Computed values

In experiments on ZnTe (P63mc), the band gap is 2.3 eV (nanostructure, micro-photoluminescence of single nanowires at room temperature). With HSE06@PBE, we obtain for wurtzite zinc telluride (10-10) (space group P6_3mc, hexagonal) (film 11.1 angstroms in thickness) a calculated bandgap of 2.56 eV. Calculations on the (11-20) surface of InAlO3 (space group R3m) (6.5 Å film) with WC (remark: doubtful: it includes the strain energy of another functional's geometry) yield a surface energy γ of 1.48 J/m². Calculations on NiPdV (110) (space group Imm2, orthorhombic) (film 10.8 angstroms in thickness) with GGA-PBE yield a work function of 4.80 eV. Calculations on Au substituting for Cu in Cu (space group Fm-3m) (1 in 27) with GGA-PBEsol yield an a-axis lattice constant of 3.592 Å, a ⟨d⟩ from the doped site to its 12 NNs of 2.586 Å and a change in cell volume per atom of 2.152 %. Calculations on F on the O site (site 5 of 6) in CdMg2O6Zn3 (space group P3m1, trigonal) (substitution level 1/18) with SevenNet-0 (machine-learned potential) yield a substitutional energy of -0.88 eV. With GGA-PBE, we obtain for cubic lanthanum dihydride (110) (film 9.9 angstroms in thickness) (remark: doubtful: it includes the strain energy of another functional's geometry) a surface energy γ of 0.85 J/m². Calculations on a 2D sheet of Se6Sn2Zr (space group C2/m, monoclinic) (1L nanosheet) with HSE03 yield an E_vac − E_CBM of 5.55 eV. Calculations on a neutral Sn-on-Si antisite defect in Ge3N8Si2Sn (space group Imm2, orthorhombic) (simulation box of 28 atoms) with r²SCAN yield a mean outward displacement of first-shell atoms from the defect site of 0.171 Å and a maximum host-atom displacement of 0.216 Å. With LDA, we obtain for a neutral C vacancy (next to 2 Nb and 3 Ta) in TaNbC2 (space group P-6m2) (32-atom cell) an average DOS within approximately ±0.4 eV of the Fermi level of 0.406 states/eV per atom. With optB88-vdW, we obtain for a neutral H interstitial in AgCu3O2 (space group R-3m) (24-atom cell, from the pure elements) (remark: doubtful: it includes the strain energy of another functional's geometry) a defect formation energy of 0.94 eV. Calculations on cubic dilithium sulfide (111) (film 9.9 angstroms in thickness) with HSE03 yield a calculated bandgap of 4.19 eV. Calculations on Cr2Cs3F12V (space group Amm2, orthorhombic) with r²SCAN (remark: doubtful: it includes the strain energy of another functional's geometry) yield a formation energy per atom of -3.18 eV/atom. With PBE0@PBE, we obtain for a 2D sheet of BiSbTe3 (space group R3m, rhombohedral) (2 layers thick) (remark: doubtful) an ionisation energy of 5.19 eV. Calculations on a neutral Ag-on-Al antisite defect in AgAl (space group R-3m, rhombohedral) (Al-rich environment, 32 atoms per supercell) with MACE-MPA-0 (machine-learned potential) yield a defect formation energy of 0.02 eV. With GGA-PBEsol, we obtain for CdClHO (11-20) (space group P6_3mc, hexagonal) (film 3.7 angstroms in thickness) an E_vac − E_CBM of 4.06 eV. With GGA-PBEsol, we obtain for a neutral Hf-on-Ti antisite defect in HfN3Ti2 (space group I4/mmm, tetragonal) (simulation box of 30 atoms) an average DOS within approximately ±0.4 eV of the Fermi level of 0.370 states/eV per atom. With GGA-PBEsol, we obtain for Al4Li9 (110) (space group P-1, triclinic) (film 13.0 angstroms in thickness) (remark: doubtful: it includes the strain energy of another functional's geometry) a surface energy γ of 1.02 J/m². With PBE+D3, we obtain for rock-salt lithium chloride (110) (space group Fm-3m, cubic) (film 12.6 angstroms in thickness) (remark: doubtful: it includes the strain energy of another functional's geometry) a surface energy γ of 0.61 J/m². With revPBE, we obtain for the (001) surface of Cd2P3I (space group C2/c) (3.7 Å film) an ionisation energy of 4.66 eV. With GGA-PBEsol, we obtain for the (100) surface of HfZrO4 (space group P21) (10.2 Å film) an ionisation energy of 7.34 eV. Calculations on a neutral missing Sn atom in tin(II) tungstate (SnWO4) (space group I4_1md, tetragonal) (simulation box of 24 atoms) with r²SCAN yield a mean outward displacement of first-shell atoms from the defect site of 0.125 Å and a maximum host-atom displacement of 0.220 Å. Calculations on neutral Cu in an interstitial position in tetragonal scheelite IKO4 (24-atom supercell, referenced to the pure elements) with GGA-PBE (remark: doubtful) yield a defect formation energy of -0.45 eV. Calculations on a neutral S-on-Ta antisite defect (next to 6 S) in S3SeTaW (space group P3m1, trigonal) (simulation box of 36 atoms) with r²SCAN+D3(BJ) yield a mean outward displacement of first-shell atoms from the defect site of 0.125 Å and a maximum host-atom displacement of 0.264 Å. Calculations on TiSnGe4O12 (space group C2) with SevenNet-l3i5 (machine-learned potential) yield a polycrystalline shear wave velocity of 3.158 km s⁻¹ and a Debye temperature ΘD from the average sound velocity of 437.5 K.